Calculated properties

Sc8In2AlGa in Imm2, No. 44
functional: DFT (LDA)
remark: doubtful: it includes the strain energy of another functional's geometry
formation energy: -0.43 eV per atom

hexagonal lithium peroxide
functional: DD-RSH-CAM
calculated band gap: 7.00 eV
expt.: optical gap 3.0 eV (powder, 295 K, UV/Vis diffuse reflectance)

ordered In0.25Ga0.75S in Pm, No. 6
functional: PET-OMAD-S (machine-learned potential)
volume per atom: 21.2 Å^3/atom

CrPb3SeTe3 in R3m
functional: SevenNet-l3i5 (machine-learned potential)
G_H: 19.11 GPa
Young's modulus E in the Hill approximation: 49.53 GPa
elastic stiffness coefficient c11: 62.76 GPa
elastic stiffness coefficient c12: 24.56 GPa
elastic stiffness coefficient c13: 33.02 GPa
elastic stiffness coefficient c33: 56.75 GPa

Pt5InP in P4/mmm, No. 123
functional: vdW-DF3-opt1
volume per atom: 15.7 Å^3/atom

Na2MnSnI6 in R3, No. 146
functional: PBEsol+SOC
magnetization M: 0.50 μB/atom

Ag2GaBTe4 in I-4
functional: DFT-PBEsol
remark: doubtful
static dielectric constant: 14.0

Hf3Te2 in I4/mmm, No. 139, +1.5% (001) biaxial strain
functional: r²SCAN+D3(BJ)
volume per atom: 25.2 Å^3/atom

delta-Sb2Te, ε_biax = +1.5% in the (10-10) plane, all other strains zero
functional: vdW-DF-cx
near-Fermi-level density of states (DOS, window half-width ≈ 0.2 eV): 0.070 states/eV per atom
total energy per atom referenced to zero strain: 4.283 meV atom⁻¹
average of the two in-plane principal stresses (tension taken as positive): 1.387 GPa

CaCdO2 in P3121, No. 152
functional: DFT-r2SCAN
formation energy: -2.07 eV per atom

Sc6YInO12 in R-3, on the lattice of Sc6YGaO12
functional: HSEsol
remark: without LO-TO splitting
ω_max(Γ): 710 cm⁻¹

Nb2CN in Pmmn
functional: r²SCAN+SOC
formation energy: -0.93 eV per atom

K4Pb2S2TeSe in Pm
functional: DFT-PBEsol
formation energy: -0.85 eV per atom

AlGeO3 in P-31m, No. 162
functional: DFT-r2SCAN
lowest ω_opt(Γ) (< 0 if imaginary): 203.9 cm⁻¹
orientation-averaged phonon thermal conductivity at 300 K: 45.45 W m⁻¹ K⁻¹
κ_ph(300 K) perpendicular to the c axis: 51.69 W m⁻¹ K⁻¹
phonon thermal conductivity along the c-axis at 300 K: 32.95 W m⁻¹ K⁻¹
orientation-averaged phonon thermal conductivity at 300 K for isotopically pure material: 47.22 W m⁻¹ K⁻¹

Cd3PClI2 in Pm, No. 6
functional: optB88-vdW
volume per atom: 34.5 Å^3/atom

InGa2SbAs2 in Cm, No. 8
functional: DFT-HSE06
remark: doubtful: it includes the strain energy of another functional's geometry
formation energy: -0.35 eV per atom

Li2MgSnTe4 in P2/m, No. 10
functional: DFT-HSE06
formation energy: -0.69 eV per atom

V3Sn in P4/mmm, No. 123
functional: r²SCAN+SOC
near-Fermi-level density of states (DOS, window half-width ≈ 0.2 eV): 0.818 states/eV per atom
average Fermi velocity: 2.417 10⁵ m/s

β-tungsten disilicide, +1% [1-100] uniaxial strain
functional: DFT (LDA)
volume per atom: 13.2 Å^3/atom
expt.: unstrained WSi2 (I4/mmm): volume 13.48 Å³/atom (diffraction)

Heusler LiIrGa2
functional: r²SCAN+rVV10
remark: doubtful: it includes the strain energy of another functional's geometry
formation energy: -0.55 eV per atom

Ta10CoCu in C2/m, No. 12
functional: MACE-MPA-0 (machine-learned potential)
compression modulus: 194 GPa

SrCaNi2Zn in Imm2, No. 44
functional: DFT-r2SCAN
lowest ω_opt(Γ) (< 0 if imaginary): 92.93 cm⁻¹

alpha-vanadium pentoxide in Pmmn, No. 59
functional: DFT-r2SCAN
a: 3.541 Å
length of lattice vector b: 11.52 Å
D_calc: 3.386 g/cm^3
average nearest-neighbor distance: 1.687 Å
maximum first-shell bond length around vanadium: 2.028 Å
expt.: a = 3.564, b = 11.512, c = 4.368 Å (292 K, diffraction, on the paper's own axes), density 3.32 g/cm³ (293 K)

Zr2CrN in P-3m1
functional: DFT-r2SCAN
compression modulus: 107 GPa

YSI in Pmmn, No. 59
functional: rVV10
remark: without LO-TO splitting
ω_max(Γ): 305 cm⁻¹

Sc2CuAgSn2S6 in Cm, No. 8
functional: DFT (LDA)
remark: doubtful: it includes the strain energy of another functional's geometry
formation energy: -1.05 eV per atom

InB3N4 in Pm
functional: DFT-PBEsol
formation energy: -0.56 eV per atom

CuNiO2 in C2/m, No. 12, -0.5% (001) biaxial strain
functional: DFT-PBEsol
near-Fermi-level density of states (DOS, window half-width ≈ 0.2 eV): 0.318 states/eV per atom
average Fermi velocity: 2.479 10⁵ m/s
degree of spin polarisation around E_F: 82.72 %
largest single-site spin moment (m_max): 1.087 Bohr magnetons
total energy per atom referenced to zero strain: 0.339 meV atom⁻¹
average of the two in-plane principal stresses (tension taken as positive): -1.143 GPa

NbOsSb in F-43m, No. 216
functional: mTASK
calculated band gap: 0.73 eV

Mg5ZnO6 in P31m
functional: DFT-r2SCAN
formation energy referenced to the P63mc phases of ZnO and MgO: -2.870 meV atom⁻¹

Nb4MoAl in P4/mmm, No. 123
functional: HISS
remark: without LO-TO splitting
ω_max(Γ): 332 cm⁻¹

WRuNi2 in I-4m2, No. 119
functional: DFT-PBEsol
near-Fermi-level density of states (DOS, window half-width ≈ 0.2 eV): 0.888 states/eV per atom
average Fermi velocity: 2.792 10⁵ m/s
G_H: 118.3 GPa
Young's modulus E in the Hill approximation: 312.9 GPa
elastic stiffness coefficient c11: 373.1 GPa
elastic stiffness coefficient c12: 252.0 GPa